According to PBEsol, Cs3ClBr2 in P-3m1, trigonal has a ΔHf of -1.94 eV per atom.

At the MACE-MPA-0 (machine-learned potential) level, Ni4AgGa in Cmmm, orthorhombic shows a ΔHf of -0.02 eV per atom.

According to LDA, TlCuSe in P63/mmc, hexagonal has a ΔHf of -0.19 eV per atom. Measurements on TlCuSe (P4/nmm) find a formation enthalpy of -81.37 kJ/mol (298 K, EMF of cells with a Cu+ solid electrolyte).

At the SevenNet-0 (machine-learned potential) level, Sn3Ge in I-42d, tetragonal shows a ΔHf of 0.08 eV per atom.

According to PET-OMat-S (machine-learned potential), ZrVCu2Ga4 in P4mm, tetragonal has a ΔHf of -0.20 eV per atom.

According to HSE06, GePb11 in P31m, trigonal (remark: doubtful: it includes the strain energy of another functional's geometry) has a ΔHf of 0.28 eV per atom.

According to PET-MAD-S 1.6 (machine-learned potential), La2AuCu in Pmc21, orthorhombic (remark: doubtful: it relaxed to a cell whose proportions differ from the given one's by over 8%) has a ΔHf of -0.53 eV per atom.

According to MACE-MPA-0 (machine-learned potential), neptunium diantimonide (NpSb2) in Cmce, orthorhombic has a ΔHf of -0.24 eV per atom.

At the MACE-MPA-0 (machine-learned potential) level, Pt3Ni3GeSi2 in I-4m2, tetragonal shows a ΔHf of -0.46 eV per atom.

According to HSE06, Fe4O5 in Cmcm, orthorhombic (remark: not the ground state) has a ΔHf of -1.58 eV per atom.

At the r2SCAN level, ZrTiPd2Cu2Al2 in P-4m2, tetragonal shows a ΔHf of -0.60 eV per atom.

According to PBEsol, SiC in P3m1 has a ΔHf of 0.46 eV per atom. As measured, SiC (phase not stated) has a formation enthalpy of -65.3 kJ/mol (298 K, marked uncertain).

According to SCAN+rVV10, Nb5Mn3 in P4/mmm, tetragonal has a ΔHf of -0.01 eV per atom.

At the MACE-MPA-0 (machine-learned potential) level, TiMoMn4 in F-43m, cubic shows a ΔHf of -0.20 eV per atom.

According to optPBE-vdW, Ca3Y in Cmmm has a ΔHf of 0.08 eV per atom.

At the HSE06 level, BaRh2S6 in P-31m, trigonal shows a ΔHf of -0.57 eV per atom.